First-principles data

ordered InP₀.₂₅As₀.₇₅ in #25 by PET-OMat-S (machine-learned potential) -> V/N 28.8 Å³/atom
Th2S3-type dititanium trioxide by MACE-MPA-0 (machine-learned potential) -> V/N 9.1 Å³/atom [expt.: Ti2O3 (R-3c): volume = 10.44 Å³/atom (diffraction)]
Sc12MnCoTe4 in P-62m, +2.25% biaxial strain in the (0001) plane by MACE-MPA-0 (machine-learned potential) -> V/N 22.6 Å³/atom
Ti₅Nb in #25 by PET-OMAD-S (machine-learned potential) -> V/N 16.7 Å³/atom
CaSrNF in R3m, +0.5% biaxial strain in the (0001) plane by vdW-DF-cx -> V/N 17.1 Å³/atom
ZrSi₅C₄Ge₂ in #25 by PET-OMat-S (machine-learned potential) -> V/N 14.5 Å³/atom
MgGeSb₂ in #160 by r2SCAN -> V/N 32.0 Å³/atom
BaCa2Ti3O9 in Cmmm by rigid-ion Morse (force field) -> V/N 11.9 Å³/atom
Al₅C₃As in #186 by PBEsol -> V/N 13.5 Å³/atom
Li2PbNAs in P4/mmm, -1% biaxial strain in the (001) plane by optB88-vdW -> V/N 16.8 Å³/atom
cubic CuRh₂O₄, under uniaxial strain of +0.75% in the [110] direction by PBEsol -> V/N 10.9 Å³/atom [expt.: unstrained CuRh2O4 (I41/amd): volume = 10.76 Å³/atom (295 K, diffraction)]
Al₆As₅Sb in #8 by PET-OMat-S (machine-learned potential) -> V/N 24.6 Å³/atom
SrHf₇ in #25, (001) in-plane biaxial strain of +1.5% by BLYP -> V/N 25.3 Å³/atom
ordered NaCl₀.₅Br₀.₅ in #166 by SevenNet-0 (machine-learned potential) -> V/N 25.2 Å³/atom
Sn (elemental tin) in #206 by GFN1-xTB (tight binding) -> V/N 30.0 Å³/atom [expt.: Sn (I41/amd): volume = 27.05 Å³/atom (diffraction)]
VCoSi in #216, (001) in-plane biaxial strain of +2% by PBEsol -> V/N 13.2 Å³/atom [expt.: unstrained VCoSi (Pnma): volume = 12.23 Å³/atom (293 K, diffraction)]
PbBrI in #156, (0001) in-plane biaxial strain of +1.6% by LDA -> V/N 36.2 Å³/atom
YReRu₂Si₂ in #65, under uniaxial strain of +2% in the [100] direction by PBE -> V/N 16.6 Å³/atom
ordered Ta₀.₂₅Nb₀.₇₅N in #25, under uniaxial strain of -3% in the [010] direction by CHGNet 0.3.0+D3(BJ) (machine-learned potential) -> V/N 10.7 Å³/atom
ordered In₀.₅Ga₀.₅Se in #186 by PBE+D3(BJ) -> V/N 26.9 Å³/atom
ScNbPb₂F₆ in #38 by rVV10 -> V/N 16.5 Å³/atom
VMoN₂ in #25 by MACE-MPA-0 (machine-learned potential) -> V/N 9.4 Å³/atom
Ba₂TiVS₆ in #164 by PBE -> V/N 22.6 Å³/atom
ordered W₀.₇₅Mo₀.₂₅S₀.₅Se₁.₅ in #156, (0001) in-plane biaxial strain of +0.8% by GFN1-xTB (tight binding) -> V/N 18.7 Å³/atom
V₆GaSi in #200 by PET-MAD-S 1.6 (machine-learned potential) -> V/N 13.1 Å³/atom
W₂MoN₃ in #146 by PBEsol -> V/N 11.5 Å³/atom
HfNbTi2O8 in Cmm2, +1% uniaxial strain along [100] by PBEsol -> V/N 11.3 Å³/atom
CoFe in #25 by MEAM (force field) -> V/N 11.4 Å³/atom [expt.: CoFe (Pm-3m): volume = 11.66 Å³/atom (diffraction)]
TaNbC in #156, P3m1-type order, 10% pairs of dissimilar atoms by PBE -> V/N 14.0 Å³/atom
GaAlP2 in P-4m2 by LDA -> V/N 19.9 Å³/atom
SnO2 in Fddd by r2SCAN -> V/N 23.0 Å³/atom [expt.: SnO2 (P42/mnm): volume = 11.91 Å³/atom (diffraction)]
IrMoO₅ in #38 by PBEsol -> V/N 12.9 Å³/atom